{"formula": "germanium telluride (GeTe)", "case": "neutral tellurium-site vacancy (V_{Te}) in a sheet, simulation box of 32 atoms", "xc": "HSE06", "calculated largest gap near E_F [eV]": 1.673, "calculated HOMO-LUMO gap [eV]": 1.673}
{"formula": "K2Na2SeTe", "sg": "P4mm", "xc": "PBEsol", "calculated largest gap near E_F [eV]": 1.869, "calculated HOMO-LUMO gap [eV]": 1.869}
{"formula": "SrCaMgPSb", "sg": "Cmc2₁", "case": "neutral strontium-site vacancy (V_{Sr}), simulation box of 30 atoms", "xc": "PBEsol", "calculated largest gap near E_F [eV]": 0.874, "calculated HOMO-LUMO gap [eV]": 0.000}
{"formula": "Mg2Ga3AlO8", "sg": "C2/m", "case": "neutral O vacancy (next to 1 Al, 2 Ga and 1 Mg), 28-atom cell", "xc": "DD-RSH-CAM", "calculated largest gap near E_F [eV]": 4.109, "calculated HOMO-LUMO gap [eV]": 4.109}
{"formula": "Cd5S3Te2", "sg": "Cm", "xc": "HSE06", "calculated largest gap near E_F [eV]": 1.090, "calculated HOMO-LUMO gap [eV]": 1.090, "observed": "CdS0.6Te0.4 (alloy): optical gap 1.54 eV (film, direct allowed transition, Tauc plot)"}
{"formula": "InAl₂BP₄", "sg": "Pm", "case": "neutral indium antisite on the boron site (In_{B}), simulation box of 32 atoms", "xc": "r2SCAN", "calculated largest gap near E_F [eV]": 1.130, "calculated HOMO-LUMO gap [eV]": 1.130}
{"formula": "Pb₃TiSn₂O₉", "sg": "P3m1", "xc": "HSE06", "calculated largest gap near E_F [eV]": 3.880, "calculated HOMO-LUMO gap [eV]": 3.880}
{"formula": "fergusonite YNbO4", "sg": "C2/c", "case": "Ga substituting for Nb, 1 in 4", "xc": "DSH", "remark": "doubtful", "calculated largest gap near E_F [eV]": 3.838, "observed": "undoped YNbO4 (C2/c): band gap 4.1 eV (powder, absorption edge and luminescence excitation)"}
{"formula": "W₅S₇Se₃", "case": "tellurium-on-sulfur substitution (Te_{S}) (site 3 of 7) in a sheet, on 1 of 14 sublattice sites", "xc": "HISS", "calculated largest gap near E_F [eV]": 2.377, "calculated HOMO-LUMO gap [eV]": 2.377}
{"formula": "CsK2ScP2O8", "sg": "P-3m1", "case": "Na substituting for K, 1 in 4", "xc": "DD-r2SCANH", "calculated largest gap near E_F [eV]": 8.436, "calculated HOMO-LUMO gap [eV]": 8.436}
{"formula": "Ca₂MnBr₆", "sg": "P3̄1m", "case": "neutral calcium interstitial (Caᵢ), simulation box of 27 atoms", "xc": "BEEF-vdW", "calculated largest gap near E_F [eV]": 1.218, "calculated HOMO-LUMO gap [eV]": 0.041}
{"formula": "MgPdCuO₄", "sg": "Imma", "case": "neutral magnesium antisite on the palladium site (Mg_{Pd}), simulation box of 28 atoms", "xc": "HSE06", "calculated largest gap near E_F [eV]": 0.851, "calculated HOMO-LUMO gap [eV]": 0.851, "total spin magnetic moment of the cell [Bohr magnetons]": 6, "maximum site-projected spin moment [Bohr magnetons]": 0.857}
{"formula": "Ga₂Al₂P₃As", "sg": "P1", "case": "neutral gallium antisite on the phosphorus site (Ga_{P}) (site 6 of 6), simulation box of 32 atoms", "xc": "LDA", "remark": "doubtful: the moment doesn't fit the electron count, so bands are partly filled on this k-mesh", "calculated largest gap near E_F [eV]": 0.506, "calculated HOMO-LUMO gap [eV]": 0.000}
{"formula": "chalcopyrite CuBSe₂", "case": "palladium-on-copper substitution (Pd_{Cu}), 10% Pd-doped", "xc": "HSE06", "remark": "doubtful", "calculated largest gap near E_F [eV]": 1.027}
{"formula": "2H-barium nickelate", "sg": "P6₃/mmc", "case": "palladium-on-nickel substitution (Pd_{Ni}), on 1 of 6 sublattice sites", "xc": "PBEsol", "calculated largest gap near E_F [eV]": 1.095, "calculated HOMO-LUMO gap [eV]": 1.095}
{"formula": "SnGeO₂", "sg": "P4/nmm", "case": "neutral hydrogen interstitial defect (Hᵢ), simulation box of 32 atoms", "xc": "HSE06", "calculated largest gap near E_F [eV]": 1.112, "calculated HOMO-LUMO gap [eV]": 0.000}
{"formula": "SrAl2Se4", "sg": "Cccm", "xc": "r2SCAN+D3(BJ)-ATM+SOC", "calculated largest gap near E_F [eV]": 3.644, "calculated HOMO-LUMO gap [eV]": 3.644}
{"formula": "Ba2NH", "sg": "R3m", "xc": "HSE06", "calculated largest gap near E_F [eV]": 2.341, "calculated HOMO-LUMO gap [eV]": 2.341}
{"formula": "Cd₃ZnSe₂Te₂", "sg": "Pm", "case": "iodine-on-selenium substitution (I_{Se}) (next to 3 Cd and 1 Zn), on 1 of 8 sublattice sites", "xc": "HSE06", "calculated largest gap near E_F [eV]": 1.270, "calculated HOMO-LUMO gap [eV]": 0.000}
{"formula": "Cd₆S₅Se", "sg": "C222", "case": "phosphorus-on-sulfur substitution (P_{S}) (site 2 of 3), on 1 of 10 sublattice sites", "xc": "PBEsol0", "remark": "doubtful: the moment doesn't fit the electron count, so bands are partly filled on this k-mesh", "calculated largest gap near E_F [eV]": 1.099, "calculated HOMO-LUMO gap [eV]": 0.000, "total spin magnetic moment of the cell [Bohr magnetons]": 0.748, "maximum site-projected spin moment [Bohr magnetons]": 0.212}
{"formula": "Cs₂Sr₂PAs", "sg": "P4mm", "case": "silicon-on-arsenic substitution (Si_{As}), 12.5% Si-doped", "xc": "LC-ωPBE", "calculated largest gap near E_F [eV]": 5.679, "calculated HOMO-LUMO gap [eV]": 5.679, "total spin magnetic moment of the cell [Bohr magnetons]": 1}
{"formula": "Ga₂NP", "sg": "P1", "xc": "r2SCAN", "calculated largest gap near E_F [eV]": 0.634, "calculated HOMO-LUMO gap [eV]": 0.634}
{"formula": "Hg₃ZrS₂Cl₆", "sg": "P2₁/c", "xc": "revM06", "calculated largest gap near E_F [eV]": 5.795, "calculated HOMO-LUMO gap [eV]": 5.795}
{"formula": "Na2UO4", "sg": "Pbam", "case": "N substituting for O (5-fold site), 6.25% N", "xc": "PBEsol", "calculated largest gap near E_F [eV]": 1.336, "calculated HOMO-LUMO gap [eV]": 0.343}
{"formula": "FrSnTe₃", "sg": "P1̄", "case": "bismuth-on-tin substitution (Bi_{Sn}), on 1 of 6 sublattice sites", "xc": "r2SCAN+D3(BJ)", "calculated largest gap near E_F [eV]": 0.896, "calculated HOMO-LUMO gap [eV]": 0.000}
{"formula": "Mg2CuGaS4", "sg": "I-42m", "xc": "HSE06", "calculated largest gap near E_F [eV]": 2.977, "calculated HOMO-LUMO gap [eV]": 2.977}
{"formula": "SnGe₇Si₄", "sg": "Pm", "xc": "HSE06", "calculated largest gap near E_F [eV]": 0.651, "calculated HOMO-LUMO gap [eV]": 0.651}
{"formula": "In2Al4P5Sb", "sg": "Cm", "xc": "r2SCAN", "calculated largest gap near E_F [eV]": 0.762, "calculated HOMO-LUMO gap [eV]": 0.762}
{"formula": "K₂AgCoH₆", "sg": "P3̄m1", "xc": "DD-RSH-CAM", "calculated largest gap near E_F [eV]": 5.128, "calculated HOMO-LUMO gap [eV]": 5.128}
{"formula": "Sc₅CuS₈", "sg": "F4̄3m", "case": "neutral scandium-site vacancy (V_{Sc}) (4-fold site), simulation box of 28 atoms", "xc": "HSE06", "calculated largest gap near E_F [eV]": 2.149, "calculated HOMO-LUMO gap [eV]": 0.000}
{"formula": "MgCd₇Se₆Te₂", "sg": "C2", "case": "neutral cadmium antisite on the tellurium site (Cd_{Te}), simulation box of 32 atoms", "xc": "evGW0@r2SCAN", "calculated largest gap near E_F [eV]": 1.421, "calculated HOMO-LUMO gap [eV]": 1.421}
{"formula": "β-zinc diphosphide", "case": "bismuth-on-zinc substitution (Bi_{Zn}) (site 1 of 2), on 1 of 16 sublattice sites", "xc": "HSE06", "calculated largest gap near E_F [eV]": 0.639, "calculated HOMO-LUMO gap [eV]": 0.000, "observed": "undoped ZnP2 (black modification (type 2), P21/c): band gap 1.6 eV (single crystal, 2 K, from D exciton series, E perpendicular to c)"}